Computed values

Calculations on a 2D form of ordered Sn0.25Ge0.75Se (+1.6% biaxial strain in its plane) with PBE+SOC yield a hole effective mass mh* harmonically averaged over directions of 0.286 m_0.

Calculations on ordered CdS0.6Se0.4 in R3m with GGA-PBEsol yield a mean atomic volume of 26.1 Å^3/atom.

Calculations on NbP in P6_3/mmc (started as wurtzite) with r²SCAN (remark: doubtful: it includes the strain energy of another functional's geometry) yield a ΔHf of -0.70 eV atom⁻¹.

With r²SCAN, we obtain for In3P2As in P3m1 (remark: without LO-TO splitting) a highest-frequency Γ mode without LO–TO splitting of 327 cm⁻¹.

Calculations on ordered Sc0.5In0.5N in P-3m1 with LDA (remark: doubtful: it includes the strain energy of another functional's geometry) yield a ΔHf of -1.12 eV atom⁻¹.

With GGA-PBEsol, we obtain for Pb3Si in P3m1 a D_calc of 7.719 g/cm³, a nearest-neighbor distance averaged over all atoms of 2.753 Å, an a-axis length of 4.546 Å, a unit cell dimension c of 15.62 Å and a mean Pb-site bond distance (CN = 4) of 2.879 Å.

With SevenNet-0 (machine-learned potential), we obtain for AgP2 in P2_1/c (+3% shear strain between [001] and [010]) a wavenumber of the lowest-lying optical phonon at the Brillouin zone centre (negative if imaginary) of 37.73 cm⁻¹.

Calculations on B-type Gd2O3 (-1.2% biaxial strain in the (001) plane) with GGA-PBEsol yield a mean atomic volume of 13.9 Å^3/atom. Experimentally, unstrained Gd2O3 (Ia-3) has a volume of 15.70 Å³/atom (diffraction).

With GGA-PBEsol, we obtain for Ga3Al3P5As in P3m1 (+1% biaxial strain in the (0001) plane) (remark: doubtful) an effective mass of electrons of 0.18 m_0.

Calculations on Zn3InAlO6 in R3m (-0.5% biaxial strain in the (0001) plane) with r²SCAN yield a strain energy Es of 0.625 meV atom⁻¹ and a mean in-plane normal stress in the tension-positive convention of -1.509 GPa.

With WC, we obtain for NaLi2H3 in P-3m1 (+1% uniaxial strain along [11-20]) a theoretical band-gap energy of 3.62 eV.

With r²SCAN, we obtain for FeNiTe2 in P-3m1 (-3.6% biaxial strain in the (11-20) plane) an average DOS within approximately ±0.2 eV of the Fermi level of 0.786 states/eV per atom and a ⟨vF⟩ of 3.484 10⁵ m/s.

Calculations on Pb2Ge3Si7 in Cm with r²SCAN yield a ΔHf of 0.20 eV atom⁻¹.

Calculations on NbWO5 in I4mm (at 1.5 GPa) with GGA-PBE yield a theoretical band-gap energy of 0.00 eV.

With LDA, we obtain for a sheet of TiBr3 (-0.75% biaxial strain in its plane) a maximum local spin moment of 0.828 μB, a strain energy Es of 0.804 meV atom⁻¹ and an avg. in-plane σ2D (tension > 0) of -0.376 N/m.

With LDA, we obtain for a 2D form of TaTe2 an average DOS within approximately ±0.2 eV of the Fermi level of 1.049 states/eV per atom and an in-plane ⟨Y2D⟩ of 63.20 N/m.

Calculations on epsilon-Ag3Sn in Pmmn (+4.5% biaxial strain in the (010) plane) with GGA-PBEsol yield a longest Sn bond length in the first coordination shell of 3.085 Å and a perpendicular strain ε⊥ along the (010) normal of -3.593 %.

Calculations on Li4CoCuIn2 in R3m (-0.75% biaxial strain in the (11-20) plane) with GGA-PBEsol yield an average DOS within approximately ±0.2 eV of the Fermi level of 0.527 states/eV per atom, a spin polarisation near the Fermi level of -14.58 %, a maximum local spin moment of 0.275 μB, a strain energy Es of 0.675 meV atom⁻¹ and a mean in-plane normal stress in the tension-positive convention of -0.990 GPa.

With GGA-PBEsol, we obtain for ZnTlGaO4 in R3m an a-axis length of 3.385 Å, a unit cell dimension c of 25.98 Å, a D_calc of 7.800 g/cm³, a nearest-neighbor distance averaged over all atoms of 1.999 Å, a minimum first-shell distance around Tl of 2.259 Å and a longest Tl bond length in the first coordination shell of 2.276 Å.

With GGA-PBEsol, we obtain for Sc2InGaY2N6 in C2 a D_calc of 6.035 g/cm³, a nearest-neighbor distance averaged over all atoms of 2.196 Å, an a-axis length of 10.84 Å, a unit cell dimension b of 9.693 Å, a unit cell dimension c of 5.694 Å and a β (conventional cell) of 99.26 deg.

Calculations on thortveitite (Sc2Si2O7) in C2/m (+2% biaxial strain in the (001) plane, other dimensions held) with GGA-PBE yield a strain energy Es of 9.441 meV atom⁻¹ and a mean in-plane normal stress in the tension-positive convention of 6.505 GPa.

With MACE-MPA-0 (machine-learned potential), we obtain for PdFe in R-3m a B0 of 164 GPa.

Calculations on CsCl-type NiTi with GGA-PBEsol yield a ΔHf of -0.36 eV atom⁻¹. As measured, it has a formation enthalpy of -67 kJ/mol (B2).

With HSEsol, we obtain for a sheet of Sn2Ge2SSe3 (+1% biaxial strain in its plane) a theoretical band-gap energy of 1.45 eV.

With SevenNet-l3i5 (machine-learned potential), we obtain for ZnAl2O4 in Fd-3m (on the lattice of ZnGa2O4) a wavenumber of the lowest-lying optical phonon at the Brillouin zone centre (negative if imaginary) of 166.2 cm⁻¹.

Calculations on InGa5P6 in Cm with GFN1-xTB (tight binding) yield a Hill shear modulus of 37.80 GPa and a VRH Young's modulus of 96.30 GPa.

With PET-OMat-S (machine-learned potential), we obtain for zincblende ZnO (-4.5% biaxial strain in the (110) plane) a strain energy Es of 31.17 meV atom⁻¹ and a mean in-plane normal stress in the tension-positive convention of -8.836 GPa.

With GGA-PBE, we obtain for Ag6ZnSi in Pmm2 an average DOS within approximately ±0.2 eV of the Fermi level of 0.252 states/eV per atom, a Hill shear modulus of 27.45 GPa and a VRH Young's modulus of 74.90 GPa.

With WC, we obtain for Cu2InAlO4 in P-3m1 a Hill shear modulus of 40.54 GPa, a VRH Young's modulus of 111.4 GPa, an elastic stiffness constant C11 of 195.6 GPa, an elastic stiffness constant C12 of 83.26 GPa and an elastic stiffness constant C13 of 108.4 GPa.

Calculations on YGa3 in Pm-3m with LDA yield a B0 of 81 GPa.

Calculations on Al3PAs2 in Cm with GGA-PBE (remark: doubtful: it includes the strain energy of another functional's geometry) yield an energy difference ΔE with respect to the Imm2 ordered configuration of 1.926 meV atom⁻¹.

With LDA, we obtain for ordered Ga0.5Al0.5N in P3m1 (remark: without LO-TO splitting) a highest-frequency Γ mode without LO–TO splitting of 716 cm⁻¹.